DFT results

compound  space group  case  functional  volume [Å³ per atom]  experiment
CaIr2SiGe  #107  under biaxial strain of +1% in the (100) plane  DFT (LDA)  17.0  -
Mg5ZnS2Te4  #156  under biaxial strain of -1.2% in the (0001) plane  AM05  29.1  -
SnO  #198  -  PET-OMat-S (machine-learned potential)  18.8  SnO (P4/nmm): volume = 18.13 Å³/atom (296 K, diffraction)
In3GaSbAs3  P3m1  -  PET-OMat-S (machine-learned potential)  29.9  -
MnP-type NiSi  Pnma  +1.5% biaxial strain in the (001) plane  BEEF-vdW  12.5  unstrained NiSi (Pnma): volume = 12.15 Å³/atom (diffraction)
Rh4Ni  #87  at a pressure of 5 GPa  DFT-PBEsol  12.7  -
SnSe2  #166  -  r²SCAN+rVV10  26.8  SnSe2 (P-3m1): volume = 25.74 Å³/atom (diffraction)
Mg2Sc6NO  Fm-3m  -  AM05  17.9  -
Cu2SnTe3  #44  under biaxial strain of +3% in the (010) plane  HSE12s  30.4  -
SrIn5  #191  -  mBEEF  27.6  -
ordered AsSeBr0.75Cl0.25  #8  -  PET-MAD-S 1.6+D3(BJ) (machine-learned potential)  25.2  -
ordered SnSe0.25Te1.75  #8  -  rev-vdW-DF2  34.4  -
Co2InGe2  C2/m  -  HISS  14.6  -
Bi2LuO4F  #12  -  SevenNet-l3i5 (machine-learned potential)  14.6  -
TaSi2C3  #156  -  DFT-HSE06  11.6  -
Mg3N2  #167  uniaxially strained by -1% along [0001]  DFT-r2SCAN  11.8  -